{"formula": "cubic Mn4 Sc1 Ti1", "sg": "F-43m", "xc": "r²SCAN", "remark": "doubtful", "cell volume per atom [Å³/atom]": 13.5}
{"formula": "ZrNiCuIn", "sg": "F-43m", "xc": "rSCAN", "cell volume per atom [Å³/atom]": 15.8}
{"formula": "orthorhombic CuGeO3", "sg": "Pmma", "case": "-0.5% biaxial strain in the (001) plane", "xc": "HSE06+D3(BJ)", "remark": "not the ground state", "cell volume per atom [Å³/atom]": 11.7, "lab value": "unstrained CuGeO3 (Pmma): volume = 11.98 Å³/atom (diffraction)"}
{"formula": "tetragonal Ce1 I1 N1", "sg": "P4/nmm", "xc": "r2SCAN+D3(BJ)", "cell volume per atom [Å³/atom]": 24.5}
{"formula": "Ti8Mo2NiPt", "sg": "I4/mmm", "case": "-1.5% biaxial strain in the (100) plane", "xc": "r²SCAN", "cell volume per atom [Å³/atom]": 15.5}
{"formula": "trigonal Au1 La1 Sb2 Zn1", "sg": "P3m1", "xc": "rVV10", "cell volume per atom [Å³/atom]": 28.7}
{"formula": "monoclinic Be3 Cd1 Te4", "sg": "Cm", "xc": "DFT-LDA", "cell volume per atom [Å³/atom]": 24.1}
{"formula": "monoclinic Ag1 Bi3 O6", "sg": "P2/m", "xc": "r²SCAN", "cell volume per atom [Å³/atom]": 15.3}
{"formula": "tetragonal Ge2 Si1", "sg": "I-4m2", "xc": "DFT-LDA", "cell volume per atom [Å³/atom]": 21.7}
{"formula": "Sn3Ge2CPb2", "sg": "R3m", "xc": "GGA-PBEsol", "cell volume per atom [Å³/atom]": 28.6}
{"formula": "rhombohedral B2 N1 P1", "sg": "R3m", "xc": "PET-OMAD-S (machine-learned potential)", "cell volume per atom [Å³/atom]": 8.7}
{"formula": "tetragonal Ag1 Ga1 Te4 Zn2", "sg": "I-42m", "xc": "HSE", "cell volume per atom [Å³/atom]": 29.9}
{"formula": "cubic Li1 Ni1 Si1 Y1", "sg": "F-43m", "xc": "r²SCAN", "cell volume per atom [Å³/atom]": 15.0}
{"formula": "Pb3SnSe4", "sg": "Cmmm", "xc": "r²SCAN", "cell volume per atom [Å³/atom]": 29.0}
{"formula": "orthorhombic ordered Mg0.75Hg0.25S0.75Te0.25", "sg": "Pmm2", "xc": "GGA-PBEsol", "cell volume per atom [Å³/atom]": 25.4}
{"formula": "SiGeO4", "sg": "I-4m2", "xc": "rigid-ion Morse (force field)", "cell volume per atom [Å³/atom]": 9.6}
{"formula": "tetragonal Al3 Cu1 P2 Te2", "sg": "P-4m2", "xc": "PET-OMat-S+D3(BJ) (machine-learned potential)", "cell volume per atom [Å³/atom]": 23.2}
{"formula": "trigonal Al1 As1 Ga2 N2", "sg": "P3m1", "xc": "r²SCAN", "cell volume per atom [Å³/atom]": 14.3}
{"formula": "orthorhombic ordered InP0.75Sb0.25", "sg": "Pmm2", "xc": "r²SCAN", "cell volume per atom [Å³/atom]": 27.9}
{"formula": "D019 WIr3", "sg": "P63/mmc", "xc": "r²SCAN", "cell volume per atom [Å³/atom]": 14.4, "lab value": "volume = 14.35 Å³/atom (diffraction)"}
{"formula": "monoclinic Nb1 O4 Tl1", "sg": "P2/c", "xc": "HSE12s+SOC", "cell volume per atom [Å³/atom]": 12.5}
{"formula": "cubic Cu1 Hf3 N4", "sg": "Pm-3m", "xc": "r²SCAN", "cell volume per atom [Å³/atom]": 11.2}
{"formula": "trigonal Ag1 F6 K1 Si1", "sg": "P312", "xc": "r²SCAN", "cell volume per atom [Å³/atom]": 15.8}
{"formula": "orthorhombic Ir3 Pt1", "sg": "Cmmm", "xc": "OFR2", "cell volume per atom [Å³/atom]": 14.4}